Benchmark for Ho2Au5F21 (P-1)

Volume: experiment: 15.14 Å³/atom (diffraction) | calculated: r2SCAN 14.78 Å³/atom